First-principles data

crystal  space group  system  experiment  functional  remark  result
yttrium scandium gallium nitride (YScGa4N6)  Cm, no. 8  (001) plane strained biaxially by -1.2%  -  GGA-PBE  -  lattice constant a 5.790 Å; lattice constant b 10.05 Å; lattice constant c 5.331 Å; density 5.317 g/cm³; mean distance to the nearest neighbour 1.995 Å; shortest distance from Y to its first shell of neighbours 2.236 Å
C1 Si1  P3m1, no. 156  uniaxial strain ∥ [0001]: +2%  unstrained C1 Si1 (α, wurtzite, P63mc): electron mass = 0.6 m_e  RPBE  -  mean electron effective mass 0.36 m_e
lithium niobium oxide (LiNbO3)  P4mm, no. 99  -  LiNbO3 (R3c): volume = 10.62 Å³/atom (diffraction)  GGA-PBE  -  volume 12.9 Å³/atom
FePtPdNi intermetallic  Pmmm, no. 47  (100) plane strained biaxially by +1.2%  -  GGA-PBEsol  -  volume 13.2 Å³/atom
lithium manganese fluoride (Li2MnF6)  P-31c, no. 163  uniaxial strain ∥ [0001]: +1.5%  -  GGA-PBE  -  mean transverse strain -0.240 %
InLiO  P4/mmm  -  -  GGA-PBE  doubtful: it includes the strain energy of another functional's geometry  formation energy -1.10 eV/atom
Ni3Ag2CuSn2 intermetallic  Pmm2, no. 25  (001) plane strained biaxially by +3%  -  GGA-PBEsol  -  volume 14.5 Å³/atom
hafnium sulfide (HfS2)  P-3m1, no. 164  fixed HfSe2 cell  -  r²SCAN+rVV10  -  calculated smallest direct gap 2.283 eV